crystal  space group  system  observed  functional  volume per atom [Å³/atom]
VSnO2  R-3m  -  -  GGA-PBEsol  13
Mg2ZrTiO6  R3  +3% biaxial strain in the (11-20) plane  -  GGA-PBEsol  11
Cd3Be2Se4Te  R3m  -  -  r²SCAN  25
In4GaAs3Sb2  Imm2  +0.75% biaxial strain in the (010) plane  -  PET-OMat-S (machine-learned potential)  25
NbMo3Se7Te  P3m1  +1% biaxial strain in the (0001) plane  -  GFN1-xTB (tight binding)  20
LaFeO3  R-3c  spins parallel  LaFeO3 (Pnma): volume 12.10 Å³/atom (50 K, diffraction)  WC  11
TiRu4Al3  Cmcm  -  -  r²SCAN  14
NaLaIn2I6  R3  -4.5% uniaxial strain along [0001]  -  HSE06  46
Pt6Cu8SnPb  P-1  -0.5% biaxial strain in the (001) plane  -  PET-OMat-S (machine-learned potential)  15
36H-SiC  -  -0.75% biaxial strain in the (0001) plane  unstrained SiC (P3m1): volume 10.33 Å³/atom (diffraction)  GGA-PBEsol  10
AuIn  Pnma  +3.6% uniaxial strain along [100]  -  MACE-MPA-0 (machine-learned potential)  22
Ag2AlGaSe4  I-4  -1.6% biaxial strain in the (001) plane  -  r²SCAN  24